| compound | space group | system | measured | theory | remark | result |
|---|---|---|---|---|---|---|
| AuRaSeF | #129 | - | - | GGA-PBEsol | - | formation energy -1.86 eV per atom |
| BaLu2O4 | Fd-3m | - | - | r2SCAN+D3(BJ)-ATM | - | volume 16.6 Å³ per atom |
| Ni2HfSi2 | #139 | +1% uniaxial deformation along [001] | - | GGA-PBEsol | - | density of states within about 0.2 eV of the Fermi level 0.555 states/eV per atom; Drude plasma energy (mean over directions) 5.338 eV; Drude plasma energy (in the basal plane) 4.630 eV; Drude plasma energy (along c) 6.529 eV; resistivity times mean free path, ρλ (mean over directions) 9.668 10⁻¹⁶ Ω m²; resistivity times mean free path, ρλ (in the basal plane) 11.80 10⁻¹⁶ Ω m² |
| K2AgTlI4 | P2/m | - | - | HSE06 | - | calculated smallest direct gap 3.795 eV |
| Ga3AlP2Sb2 | #5 | ε_biax = -3% in the (100) plane, all other strains zero | - | r²SCAN | - | calculated band gap 1.31 eV |
| PbZnF6 | #148 | - | volume = 13.86 Å³/atom (diffraction) | SevenNet-l3i5 (machine-learned potential) | - | volume 15.2 Å³ per atom |
| BiAgF4 | #141 | biaxial ε∥ = +2.4%, (001) plane | - | HSE06 | - | lowest optical phonon at the zone centre (negative if imaginary) -70.83 cm⁻¹ |
| GeSnO | P3m1 | - | - | HSE06 | - | calculated band gap 0.00 eV |
| Be4Na4As3P | #107 | - | - | r²SCAN | - | static dielectric constant 12.5 |
| CuBa2 | #139 | - | - | HISS | - | calculated band gap 0.00 eV |
| Mg6CdO7 | I4/mmm | - | - | r²SCAN | - | volume 10.0 Å³ per atom |
| Nb2TiZrSi2 | #99 | - | - | HSE06 | without LO-TO splitting | highest zone-center phonon 396 cm⁻¹ |
| BiAgBa | #187 | constrained to the BaAgSb lattice | - | r²SCAN | - | density of states within about 0.2 eV of the Fermi level 0.156 states/eV per atom; mean Fermi velocity 2.281 10⁵ m/s |
| LuNaK2F6 | #87 | - | - | HSE06 | - | formation energy -3.44 eV per atom |
| SnGe4C | Imm2 | at 3 GPa | - | SevenNet-l3i5 (machine-learned potential) | without LO-TO splitting | highest zone-center phonon 528 cm⁻¹ |
| CuCaO2 | #123 | -1.5% uniaxial deformation along [110] | unstrained CuCaO2 (P4/mmm): band gap = 1.5 eV | LDA | - | calculated band gap 0.00 eV |